Computed values

Calculations on LiNbO3-type LiOsO3 [R3c] with r2SCAN yield a TDDFT absorption depth at 30.4 nm of 14.0 nm, a TDDFT absorption depth at 58.4 nm of 6.4 nm, a R(30.4 nm) from TDDFT of 1.51 % and a R(58.4 nm) from TDDFT of 13.0 %.

With LDA, we obtain for RaBe2Cl6 [P1] a TDDFT absorption depth at 30.4 nm of 187.8 nm, a TDDFT absorption depth at 58.4 nm of 8.8 nm, a R(30.4 nm) from TDDFT of 0.40 %, a R(58.4 nm) from TDDFT of 14.6 % and an α⁻¹(30.4 nm)/α⁻¹(58.4 nm) of 21.3.

With r2SCAN+rVV10, we obtain for SnWO4 [P213] (remark: without LO-TO splitting) a maximum zone-center phonon frequency (no LO-TO splitting) of 970 cm⁻¹. As measured, it has a highest zone-centre phonon of 955.8 cm⁻¹ (Raman and infrared spectroscopy).

Calculations on CsBaBi [P4/nmm] (element: Cs) with PET-MAD, harmonic (on a structure that the potential relaxed and DFT didn't) yield a minimum optical mode frequency at Γ from a machine-learning force field (MLFF, imaginary modes negative) of 27 cm⁻¹, a highest zone-centre mode wavenumber from an ML force field neglecting LO/TO splitting of 99 cm⁻¹, a phonon ω_min over cell-doubling q (ML potential, < 0 if imaginary) of 11 cm⁻¹, a frequency of the most unstable phonon mode with a machine-learned interatomic potential (negative, or 0 if all modes are stable) of 0 cm⁻¹, an upper limit of the phonon spectrum predicted by an ML potential of 118 cm⁻¹ and a ⟨ω_ph⟩ (ML potential) of 58 cm⁻¹.

With r2SCAN+rVV10 with independent particles and r2SCAN+rVV10's gap, we obtain for KTlTe3 [Imm2] (gap: own, wavelength: 2000, thickness: 500) an IPA optical dielectric constant of 16.73.

With HSE06, we obtain for Ga2Al4O9 [C2/c] a calculated min. direct gap of 6.37 eV.

Calculations on Pt3CuAl8 [I4/mmm] with r2SCAN yield a transport spin polarisation P_t (negative for minority spin) of 0.0 %.

With r2SCAN, we obtain for NaB2AsO6 [P-31c] a net spin moment of 0.0 μB/atom.

With r2SCAN, we obtain for Mg2Pd [I4/mmm] a calculated band gap of 0.0 eV.

Calculations on SbOBr [P4/nmm] with r2SCAN yield a maximum eigenvalue of the hole effective-mass tensor of 3.03 mₑ, an energy separation to the next band at the valence band maximum of 0.69 eV, a minimum energy separation to the next conduction band for states near the CBM of 0.39 eV, a smallest separation ΔE_min to the next band for near-edge hole states of 0.25 eV, an absolute CBM offset between spin channels of 0.00 eV and an energy separation between the VBM and the opposite-spin valence band edge of 0.00 eV.

With r2SCAN, we obtain for Y2CuAl [Fm-3m] a D_calc of 4.91 g/cm³, a ΔE vs. competing phases of 60 meV per atom, a cohesive energy (E_coh) of 4.24 eV per atom and a D(E_F) of 0.64 per eV per atom.

Calculations on Y2PtAg [Fm-3m] with r2SCAN yield an atomic volume of 22 Å³/atom.

Calculations on RbKAu2 [Fm-3m] with HSE06 yield a calculated band gap of 0.0 eV.

Calculations on rhombohedral double perovskite Ba2BiSbO6 with HSE06 yield a calculated band gap of 2.9 eV.

Calculations on BaSrSn2P2 [P4mm] with anisotropic Eliashberg theory in PBEsol yield an anisotropic Eliashberg T_c of 1.4 K.

With r2SCAN, we obtain for C40 NbGe2 a calculated band gap of 0.0 eV. In the lab, NbGe2 (P6222) shows a band gap of 0 eV (CrSi2 type, metallic, no gap).

With r2SCAN+rVV10, we obtain for Ti(SeO3)2 [P3] a net spin moment of 0.0 μB/atom.

Calculations on BaCaPt [Pnma] with PBEsol yield a net spin moment of 0.0 μB/atom.

Calculations on LiAuIn4 [P4/nbm] with r2SCAN, from the optical spectrum yield a free-carrier plasma frequency ω_p of 6.63 eV.

Calculations on Cs2Au2P2S6 [C2/m] with HSE06 yield a calculated min. direct gap of 2.71 eV.

With r2SCAN, we obtain for LiSrIn4 [Cmcm] an atomic volume of 26 Å³/atom.

With r2SCAN, we obtain for PrMgCu2 [P6_3/mmc] a D_calc of 6.06 g/cm³, a ΔE vs. competing phases of 27 meV per atom and a D(E_F) of 0.87 per eV per atom.

Calculations on NaBBr4 [I4_1/a] with r2SCAN+rVV10 yield a D_calc of 3.50 g/cm³, a ΔE vs. competing phases of 72 meV per atom and a cohesive energy (E_coh) of 3.12 eV per atom.

Calculations on NH4F [P-43m] with rev-vdW-DF2 yield an atomic volume of 6 Å³/atom. Measurements on NH4F (P63mc) find a volume of 10.17 Å³/atom (diffraction).

Calculations on β-Be(OH)2 with HSE06 yield a calculated min. direct gap of 7.28 eV.

With r2SCAN, we obtain for Na5TaSi2O9 [P4mm] a net spin moment of 0.0 μB/atom.

Calculations on Y2PBr2 [P-3m1] with PBEsol yield a resistivity of a square wire of width 8 nm at room temperature of 33.9 uOhm cm.

With r2SCAN+rVV10, we obtain for Li4SrN2 [I4_1/amd] a net spin moment of 0.0 μB/atom.

With HSE06 with spin-orbit coupling, we obtain for KP7 [P21/m] an offset of the lowest direct bandgap above the fundamental bandgap (HSE06 hybrid functional with spin–orbit interaction) of 0.05 eV and a SOC-induced band gap narrowing (HSE06) of 0.01 eV.

Calculations on KLaF4 [P4/mmm] with r2SCAN, quasi-harmonic to first order yield a direction-averaged linear expansion coefficient α_L(300 K) computed with the r2SCAN functional of 20.8 ppm/K, a r2SCAN-calculated mean Grüneisen constant at room temperature of 1.54 and a r2SCAN thermal pressure coefficient at room temperature of 3.35 MPa/K.

With HSE06, we obtain for RbYMo2O8 [Pbcn] a calculated min. direct gap of 5.06 eV.

With DD-r2SCANH with spin-orbit coupling, we obtain for SrGa2Ge2O8 [P2_1/c] a calculated band gap of 7.2 eV.